DFT results

deuterium in Y-doped Pd (15000 ppm Y, 100 °C) was studied in VASP (PBEsol), where its migration barrier ΔEm equals 0.292 eV, its binding energy of the trap equals 0.0385 eV, its log10 of the apparent solubility (Sieverts' constant) in mol/m³/Pa^0.5 equals 3.57 and its log₁₀ Φ (Φ in mol·m⁻¹·s⁻¹·Pa^−0.5) equals -7.109.

Na₄B₂O₅ (C2/c, #15) was studied in r2SCAN meta-GGA, where its V/N equals 11.1 Å³/atom. When Na4B2O5 (C2/c) is measured, the volume is 11.42 Å³/atom (diffraction).